Computed values

Within GGA-PBEsol, LiPd2Sb in Fm-3m is found to have a bulk modulus B of 124 GPa.

Sr2TeBr2 in R-3m was studied in SCAN+rVV10, where its electron band mass equals 0.58 m_e.

GeS2 in P63/mmc was studied in r2SCAN+D3(BJ), where its V/N equals 19 A^3/atom. In experiments on GeS2 (I-42d), the volume is 22.88 Å³/atom (diffraction).

Within HSE, PuRh2Si2 in I4/mmm (+1% equibiaxial strain in (100)) (remark: not the ground state) is found to have a net spin moment of 1.1 μB per atom.

TeSe3O8 in Pm (-1% uniaxial strain parallel to [010]) was studied in HSE06+D3(BJ), where its calculated VBM–CBM gap equals 4.8 eV.

Within r²SCAN, NaCu3ZrSe2S2 in Cmm2 is found to have a V/N of 22 A^3/atom.

Li3POSe3 in Cm was studied in r²SCAN, where its ΔH_f equals -1.3 eV atom⁻¹.

Within HSE, NbV5 in Cmmm is found to have a V/N of 14 A^3/atom.